Computed values

Si (space group Ia-3), +1% biaxial strain in the (001) plane | GGA-PBE | cell volume per atom 18.7 Å³ per atom; vs measured: unstrained Si (Ia-3): volume = 18.26 Å³/atom (diffraction)
fcc metallic lithium | GGA-PBE | cell volume per atom 20.1 Å³ per atom; vs measured: volume = 21.35 Å³/atom (diffraction)
SbFeO3 (space group R3c) | GGA-PBE | cell volume per atom 13.4 Å³ per atom
Ru4NbTaTi2 (space group P4/mmm) | PET-OMat-S (machine-learned potential) | cell volume per atom 15.3 Å³ per atom